AsMnPd5 [P4/mmm], (001) in-plane biaxial strain of -2%; DFT-PBEsol (remark: not the ground state); DOS within ~0.4 eV of EF 0.426 states/eV per atom; largest single-site spin moment (m_max) 3.944 μ_B; elastic strain energy 9.555 meV atom⁻¹; mean biaxial stress (tension positive) -4.924 GPa
AlFe2Zn [I4/mmm], ISPIN = 1; DFT-HSE06; DOS within ~0.4 eV of EF 0.536 states/eV per atom
B2CNp [R-3m]; HISS; DOS within ~0.4 eV of EF 0.174 states/eV per atom; spin polarisation near the Fermi level 34.32 %; largest single-site spin moment (m_max) 3.230 μ_B [experiment: ordered moment = 1.05 μB (for Np, 4 K, 237Np Mössbauer spectroscopy)]
Ga5Sb3N5As3 [Pm]; DFT-HSE06; DOS within ~0.4 eV of EF 0.176 states/eV per atom
Co3FeMnNi2Pd [C2/m]; DFT-PBEsol; DOS within ~0.4 eV of EF 1.175 states/eV per atom; spin polarisation near the Fermi level -18.76 %; max. Γ phonon freq. (computed cell) 319.6 1/cm; largest single-site spin moment (m_max) 2.961 μ_B; relative energy E_rel (reference: P-1 ordering) 1.839 meV atom⁻¹
Be4Pb3S3Te4 [R3m], lattice fixed to that of Hg3Be4S3Te4; DFT-PBEsol; DOS within ~0.4 eV of EF 0.183 states/eV per atom
Ni6Rh3TaV2 [C2/m], (100) in-plane biaxial strain of +4.5%; HLE17; DOS within ~0.4 eV of EF 1.035 states/eV per atom
Al8CoCu4Rh3 [Imm2], (001) in-plane biaxial strain of -0.75%; DFT-HSE06; DOS within ~0.4 eV of EF 0.076 states/eV per atom
AgAu4Cu3Hf4Mg4 [P-43m], lattice fixed to that of Mg4Hf4Cu3AgZn4; DFT-r2SCAN (remark: doubtful); DOS within ~0.4 eV of EF 0.412 states/eV per atom
HgScAu [Cmcm]; SG4; DOS within ~0.4 eV of EF 0.525 states/eV per atom; relative energy vs. the P-62m polymorph -32.02 meV atom⁻¹
Ni13Pd3 [P-6m2]; DFT-r2SCAN; DOS within ~0.4 eV of EF 1.135 states/eV per atom; spin polarisation near the Fermi level -75.20 %; largest single-site spin moment (m_max) 0.872 μ_B
ordered Si1.5Ge0.5C [Cm], (001) in-plane biaxial strain of -1.5%; DFT-PBEsol; DOS within ~0.4 eV of EF 0.137 states/eV per atom; elastic strain energy 4.850 meV atom⁻¹; mean biaxial stress (tension positive) -3.601 GPa
Ga5In2N5Sb2 [R3m]; DFT-PBEsol; DOS within ~0.4 eV of EF 0.179 states/eV per atom
Ti3Ru3IrPt2Sn3 [Imm2], +2.25% uniaxial strain along [100]; DFT-PBEsol (remark: doubtful: the average over energy may be far from the value at the Fermi level itself, and can even change the other way); DOS within ~0.4 eV of EF 0.402 states/eV per atom
Rb2MnFeC6N6 [Fm-3m]; r2SCAN-L; DOS within ~0.4 eV of EF 0.257 states/eV per atom; spin polarisation near the Fermi level -99.05 %; largest single-site spin moment (m_max) 0.936 μ_B
Au10PdW2Zn3 [Amm2], (001) in-plane biaxial strain of -1.5%; DFT-r2SCAN; DOS within ~0.4 eV of EF 0.449 states/eV per atom; elastic strain energy 3.083 meV atom⁻¹; mean biaxial stress (tension positive) -2.007 GPa
Cu4Cd3PbBi4 [P-43m]; DFT (LDA); DOS within ~0.4 eV of EF 0.320 states/eV per atom
Ag4ScSr2YZn4 [C2/m], shear strain of +3.38% between the [001] and [010] directions; r2SCAN+SOC; DOS within ~0.4 eV of EF 0.702 states/eV per atom
Se10Sn3Zr2 [C2/m], +1.6% uniaxial deformation along [010]; DFT (LDA); DOS within ~0.4 eV of EF 0.170 states/eV per atom; elastic strain energy 1.928 meV atom⁻¹; uniaxial stress (+ tensile, − compressive) 1.538 GPa
TaTiNbW4Cr [R-3m], R-3m order with 0% unlike pairs; OFR2; DOS within ~0.4 eV of EF 0.844 states/eV per atom
Bi5Ir2O12 [C2/m], shear strain of +1.5% between the [001] and [010] directions; DFT (LDA); DOS within ~0.4 eV of EF 0.324 states/eV per atom
N5Nb6O [I4/mmm]; PBEsol+SOC; DOS within ~0.4 eV of EF 0.577 states/eV per atom
S6Se4Sn3V2 [P3m1], +3% uniaxial deformation along [11-20]; rev-vdW-DF2 (remark: doubtful: the cells may differ in a second way, such as a distortion that only some of them made, so their differences needn't come from the stated change); DOS within ~0.4 eV of EF 0.425 states/eV per atom
GeSSe [P4/mbm]; DFT-r2SCAN; DOS within ~0.4 eV of EF 0.082 states/eV per atom